## GaB2N2P (P3m1, trigonal), at 4 GPa
DFT (PBEsol) results
average volume per atom: 9 Å³/atom

## EuSiSb2 (P3m1, trigonal)
DFT (PBEsol) results
net magnetic moment μ: 1.9 μ_B/atom

## MoTiN2 (P-3m1, trigonal), +1.5% biaxial strain in the (0001) plane
AM05 results
remark: doubtful
DOS near EF (about ±0.2 eV): 0.326 states/eV per atom

## KSrZrNbO6 (F-43m)
LAK results
average volume per atom: 14 Å³/atom

## ordered Al1.5Ga0.5BN3 (P1, triclinic)
PET-MAD-S 1.6+D3(BJ) (machine-learned potential) results
ΘD (elastic): 1012 K

## Zn10CdCa (P6/mmm, hexagonal)
DFT-LDA results
DOS near EF (about ±0.4 eV): 0.318 states/eV per atom

## Au3InGa2C3 (P-62m)
PET-MAD-S 1.6 (machine-learned potential) results
Hill shear modulus: 33.65 GPa
Young's modulus (Voigt–Reuss–Hill average): 92.37 GPa
elastic tensor component C11: 149.2 GPa
elastic tensor component C12: 114.9 GPa
elastic tensor component C13: 54.82 GPa
elastic tensor component C33: 370.6 GPa

## Sn3As4 (P63/m)
DFT (PBEsol) results
ΔEf: 0.2 eV atom⁻¹

## Au2PdSn (P-6m2)
DFT (PBEsol) results
density ρ: 12.69 g/cc
avg. NN distance rNN: 2.722 Å
length of lattice vector a: 4.122 Å
unit cell dimension c: 5.505 Å
average distance from the Pd site to its 6 nearest neighbors: 2.735 Å

## CsTlSnF6 (P3m1)
DFT (PBEsol) results
remark: doubtful
electron effective mass: 1.21 m₀

## C15 Co2Ti, -1.5% uniaxial strain along [001]
optB88-vdW results
remark: doubtful: it includes the strain energy of another functional's geometry
total energy per atom referenced to zero strain: 3.966 meV atom⁻¹

## ordered In0.75Ga0.25Se (P3m1, trigonal)
MACE-MPA-0+D3(BJ) (machine-learned potential) results
elastic tensor component C44: 8.88 GPa

## BaSrZr2O6 (P4/mmm), +4.5% shear strain between [100] and [001]
DFT (PBEsol) results
avg. NN distance rNN: 2.232 Å
shortest bond length from Sr to its first coordination sphere: 2.800 Å
longest Sr bond length in the first coordination shell: 3.001 Å

## B2 AlRu (Pm-3m)
MACE-MPA-0 (machine-learned potential) results
Hill shear modulus: 120.6 GPa
Young's modulus (Voigt–Reuss–Hill average): 298.6 GPa
elastic tensor component C11: 354.8 GPa
elastic tensor component C12: 107.8 GPa
elastic tensor component C44: 118.7 GPa
measured: shear modulus 106 GPa (polycrystal, experimental column of Table 8), Young's modulus 267 GPa (B2)

## ZnSiO3 (Cm, monoclinic)
PBE+D3 results
remark: doubtful: it includes the strain energy of another functional's geometry
ΔEf: -2.0 eV atom⁻¹
measured: ZnSiO3 (phase not stated): formation enthalpy -294.6 kcal/mol (298 K)

## HfNbO4 (P21/c)
SevenNet-0 (machine-learned potential) results
average volume per atom: 13 Å³/atom

## ordered In0.2Ga0.8Sb (R3m, rhombohedral)
r2SCAN meta-GGA results
density ρ: 5.521 g/cc
avg. NN distance rNN: 2.671 Å
length of lattice vector a: 4.401 Å
unit cell dimension c: 53.94 Å
average distance from the Ga site to its 4 nearest neighbors: 2.676 Å

## Mo3S4Te2, sheet
PBE0@PBE results
computed E_gap: 2.7 eV

## C40 TaSi2 (P6422), +3% uniaxial strain along [1-100]
DFT (PBEsol) results
DOS near EF (about ±0.2 eV): 0.353 states/eV per atom
total energy per atom referenced to zero strain: 13.35 meV atom⁻¹
uniaxial stress (tension positive): 9.560 GPa

## ordered BiInSe1.5Te0.5S, 2D sheet
HSE06@PBE results
remark: doubtful
ionization potential (IP): 6.4 eV

## PbMn6Ge (P-6m2, hexagonal)
DFT (PBEsol) results
net magnetic moment μ: 1.2 μ_B/atom

## HgAg (P213, cubic)
DFT (PBE) results
average volume per atom: 21 Å³/atom

## Bi2In3Ag3 (Pmm2, orthorhombic), at 4 GPa
DFT (PBE) results
average volume per atom: 23 Å³/atom

## ordered Sn0.25Ge0.5Si0.25O2 (Cmm2, orthorhombic)
MACE-MPA-0+D3(BJ) (machine-learned potential) results
bulk modulus K: 225 GPa

## BSb, 2D sheet
HSE06@PBE results
ionization potential (IP): 4.6 eV

## ZnSb4 (P21/c, monoclinic)
DFT (PBE) results
average volume per atom: 31 Å³/atom

## Nb2YLaO8 (I-4, tetragonal)
SevenNet-l3i5+D3(BJ) (machine-learned potential) results
average volume per atom: 13 Å³/atom

## InGa2P3 (Cmc21)
PW91 results
average volume per atom: 23 Å³/atom

## TaAs (P-6m2, hexagonal), +3% biaxial strain in the (0001) plane, other dimensions held
PET-MAD-S 1.6 (machine-learned potential) results
lowest zone-center optical phonon frequency (negative if imaginary): 222.8 cm-1

## ordered In0.25Ga0.75S (P3m1, trigonal)
PBE+D3(BJ) results
computed smallest direct gap: 1.206 eV

## epsilon-FeSi-type NiSi, +2% uniaxial strain along [001]
DFT (PBEsol) results
average volume per atom: 11 Å³/atom
measured: unstrained NiSi (Pnma): volume 12.10 Å³/atom (diffraction)

## Sc4AlGaN6 (C2)
DFT (PBE) results
density ρ: 4.646 g/cc
avg. NN distance rNN: 2.164 Å
length of lattice vector a: 5.420 Å
lattice parameter b: 9.379 Å
unit cell dimension c: 5.385 Å
conventional-cell β: 109.7 degrees